| Crystal | Space group | Case | measured | Method | Remark | Result |
|---|---|---|---|---|---|---|
| Cs3V2Cl9 | P-3m1 | - | - | r2SCAN+rVV10 | - | magnetization M 0.00 Bohr magnetons per atom |
| rhombohedral YMg₂Cr₃S₈ | R3̄m | - | - | r2SCAN meta-GGA | - | atomic volume 20.2 A^3/atom |
| WNiB | Cmcm | (150) surface, no spin | - | r2SCAN meta-GGA | - | WF 4.83 eV |
| rhombohedral Y₂RuAl₃ | R3̄m | - | - | r2SCAN meta-GGA | - | mass density 5.21 g/cm³; formation energy ΔEcp relative to the most competing phases 59 meV atom⁻¹; E_coh per atom 4.83 eV atom⁻¹; total DOS at the Fermi energy 0.64 per eV per atom |
| Pt6Al2Si | P-62m | - | - | r2SCAN meta-GGA | - | magnetization M 0.00 Bohr magnetons per atom |
| monoclinic Ca₂ThMoO₆ | P2₁ | - | - | r2SCAN+U | - | maximum on-site magnetic moment 1.04 μB; magnetic polarization J 0.17 T; ferromagnetic stabilization energy relative to the lowest competing magnetic order 1 meV per magnetic atom |
| trigonal LiCrS₂ | P3̄m1 | - | - | HSE06 hybrid DFT | - | calculated minimum direct energy gap 2.54 eV |
| HoMo6S8 | R-3 | - | volume 17.87 Å³/atom (diffraction) | r2SCAN meta-GGA | - | atomic volume 18.1 A^3/atom |
| tetragonal potassium hexafluoroantimonate(V) | I4/m | - | - | PBE0 | - | calculated bandgap energy 8.86 eV |
| monoclinic Rb₂SiSeS₂ | C2/m | - | - | r2SCAN+rVV10 | - | mass density 3.14 g/cm³; formation energy ΔEcp relative to the most competing phases 18 meV atom⁻¹; E_coh per atom 3.80 eV atom⁻¹ |
| tetragonal KV₂F₆ | P4/mmm | element: V | - | PBEsol+U+V | - | average linear-response Hubbard U 6.26 eV; mean linear-response V (metal–ligand) 1.62 eV; d-orbital contribution to the valence band maximum from PBEsol+U+V 81 % |
| Cs2TlScBr6 | Fm-3m | - | - | r2SCAN+rVV10 | - | mass density 4.37 g/cm³; formation energy ΔEcp relative to the most competing phases 33 meV atom⁻¹; E_coh per atom 3.52 eV atom⁻¹ |
| orthorhombic CaMn₂O₄ | Ama2 | - | - | r2SCAN+rVV10 | - | magnetization M 0.00 Bohr magnetons per atom |
| cubic WOsSn | F4̄3m | - | - | HSE06 hybrid DFT | - | calculated minimum direct energy gap 1.34 eV |
| cubic K₂CuMoF₆ | Fm3̄m | - | - | r2SCAN meta-GGA | - | heat of formation -2.50 eV atom⁻¹ |
| B2 LuAu | Pm3̄m | - | - | DFT (PBE) | - | mass density 13.99 g/cm³; formation energy ΔEcp relative to the most competing phases -79 meV atom⁻¹; E_coh per atom 4.47 eV atom⁻¹; total DOS at the Fermi energy 0.49 per eV per atom |
| cubic Cs₂KFeF₆ | Fm3̄m | - | - | HSE06 hybrid DFT | - | redshift of the HSE06 gap Eg upon FM alignment of the moments 0.01 eV; HSE06 band gap Eg for ferromagnetic ordering 5.32 eV |
| Hf2Ti3Ni9In5 | C2 | - | - | r2SCAN meta-GGA | - | calculated bandgap energy 0.00 eV |
| tetragonal Mn₂Ni₂AsP | P4̄m2 | - | - | r2SCAN meta-GGA | - | magnetization M 1.33 Bohr magnetons per atom |
| K3TaTe5 | P-62m | - | - | r2SCAN+rVV10 | - | atomic volume 33.1 A^3/atom |
| rhombohedral Sr₃Ho₄O₉ | R32 | - | - | HSE06 hybrid DFT | 4f levels left out | calculated minimum direct energy gap 4.91 eV |
| Zn(CN)2 | P-43m | - | - | r2SCANh | - | atomic volume 20.4 A^3/atom |
| orthorhombic Na₃P₁₁ | Pbcn | - | - | HSE06 hybrid DFT | - | magnetization M 0.00 Bohr magnetons per atom |
| tetragonal NaRhP | P4/nmm | - | - | r2SCAN+rVV10 | - | magnetization M 0.00 Bohr magnetons per atom |
| orthorhombic lithium magnesium nitride | - | - | - | r2SCAN meta-GGA | - | magnetization M 0.00 Bohr magnetons per atom |
| triclinic (H₃O)H₂SO₄(HSO₄)·H₂O | P1 | - | - | r2SCAN meta-GGA | - | magnetization M 0.00 Bohr magnetons per atom |
| Li11BiO8 | C2/m | - | - | an optimally tuned hybrid (PBE-based) | - | tuned SR EXX fraction 34.9 %; mean-square spread of the Wannier orbital chosen for optimal tuning 1.05 Å² |
| tetragonal SrAuGe₃ | I4mm | - | - | r2SCAN meta-GGA | - | heat of formation -0.41 eV atom⁻¹ |
| BiAs3Te6 | R-3m | - | - | r2SCAN+rVV10 | - | atomic volume 29.7 A^3/atom |
| tetragonal BaLaPS | P4/nmm | - | - | r2SCAN+rVV10 | - | heat of formation -2.08 eV atom⁻¹ |
| orthorhombic yttrium sesquitelluride | Pnma | - | - | HSE06 hybrid DFT | - | calculated minimum direct energy gap 0.88 eV |
| alpha-potassium dioxide | - | - | - | DFT (PBE) | - | maximum on-site magnetic moment 0.32 μB; magnetic polarization J 0.22 T; absolute spin polarisation at the Fermi level 100 %; ferromagnetic stabilization energy relative to the lowest competing magnetic order 34 meV per magnetic atom |